First-principles data

According to PET-OMat-S (machine-learned potential), ordered Hf0.5Ti0.5VN2 (space group Pmm2) has a heat of formation of -1.39 eV atom⁻¹.
At the PET-OMat-S (machine-learned potential) level, Mg2PtPd3 intermetallic (space group Cmmm) shows an atomic volume of 15.9 Å³ per atom.
According to HSE, GaB2N2As (space group Fmm2) (constrained to the AlB2N2As lattice) has a calculated E_g^dir of 1.495 eV and a hole effective mass m_h* harmonically averaged over directions of 0.890 mₑ.
According to r²SCAN, SrVSbO6 (space group P1) (remark: doubtful: two programs disagree under PBEsol) has a k (193 nm) of 1.089.
At the r²SCAN level, LaSiBi2 (space group P4/mmm) (constrained to the LaGeBi2 lattice) shows a K_0 of 56 GPa.
At the GGA-PBEsol level, the indium aluminum oxide InAlO3 (space group R3c) (-3% (10-10) biaxial strain, out-of-plane dimension fixed) shows a static dielectric constant of 13.4.
At the GGA-PBEsol level, PbMgZn2Te4 (space group P3m1) shows a heat of formation of -0.39 eV atom⁻¹.
At the LDA level, NaPdAu3C6N6 (space group P312) (remark: doubtful: the average over energy may be far from the value at the Fermi level itself, and can even change the other way) shows an electronic DOS in a window of about ±0.4 eV centered on the Fermi energy of 0.332 states/eV per atom.
At the HSE level, ZnMgAsO4F (space group C2/c) shows an atomic volume of 11.4 Å³ per atom.
According to r²SCAN, the yttrium indium oxide Y2In4O9 (space group Cm) (+2% (001) biaxial strain, out-of-plane dimension fixed) has an average nearest-neighbor distance ⟨d_NN⟩ of 2.182 Å, a minimum first-shell coordination distance d_min of Y of 2.197 Å and a maximum first-shell Y–neighbour separation r_max of 2.525 Å.
At the mBEEF level, AgInSn (space group C2/m) (-2% uniaxial strain along [001]) shows an electronic DOS in a window of about ±0.2 eV centered on the Fermi energy of 0.445 states/eV per atom.
At the MACE-MPA-0 (machine-learned potential) level, the zirconium palladium cobalt silicide ZrPd2CoSi4 (space group Pm) (remark: doubtful: it relaxed to a cell whose proportions differ from the given one's by over 8%) shows a heat of formation of -0.54 eV atom⁻¹.
According to RPA@PBEsol, the manganese aluminum gallium nitride Mn2AlGaN (space group P4/mmm) (remark: doubtful: it includes the strain energy of another functional's geometry) has a heat of formation of -0.16 eV atom⁻¹.
At the PET-OMat-S (machine-learned potential) level, LaFeCN (space group P4/nmm) shows a C44 of 57.80 GPa, a Hill-averaged Poisson ratio of 0.323, a polycrystalline longitudinal sound velocity of 5.875 km s⁻¹, a transverse acoustic velocity v_T in polycrystalline form of 3.004 km s⁻¹ and a Θ_D (elastic) of 434.8 K.
At the GGA-PBEsol level, Cd6SSeTe4 (space group Cm) (remark: without LO-TO splitting) shows a highest phonon wavenumber at q = 0 (without LO–TO splitting) of 289 1/cm.
At the AM05 level, tungsten bronze K2LaNb5O15 (-3.6% biaxial strain parallel to (001)) shows a hole effective mass m_h* harmonically averaged over directions of 3.544 mₑ.
According to GGA-PBEsol, Mg5ZnSTe5 (space group P3m1) has an atomic volume of 30.4 Å³ per atom.
At the r2SCAN+rVV10 level, the copper cadmium tin oxide CuCd2Sn3O6 (space group P4mm) shows an atomic volume of 16.1 Å³ per atom.
According to HSE, the scandium cobalt germanide Sc5Co4Ge (space group P4/mmm) has a net magnetization of 0.19 μB/atom.
As measured, unstrained NbS2 (P63/mmc) has a band gap of 0 eV (a metal, no gap). At the mBEEF level, niobium(IV) sulfide (space group P-6m2) (sheared by +4.5% between the [11-20] and [1-100] axes) shows a calculated electronic band gap of 0.00 eV.
According to MACE-MPA-0 (machine-learned potential), HfMnIr2Co2Al2 (space group P-4m2) (remark: without LO-TO splitting) has a highest phonon wavenumber at q = 0 (without LO–TO splitting) of 347 1/cm.
At the PET-MAD-S 1.6 (machine-learned potential) level, In4AlP4Sb (space group Imm2) (-1.5% biaxial strain in the (001) plane) shows an atomic volume of 25.8 Å³ per atom.
According to PET-MAD-S 1.6 (machine-learned potential), the cesium telluride Cs2Te5 (space group C2/m) has a heat of formation of -0.71 eV atom⁻¹.
According to revTPSS, the barium scandium aluminum oxide Ba2ScAl3O8 (space group P3) has a calculated electronic band gap of 4.01 eV.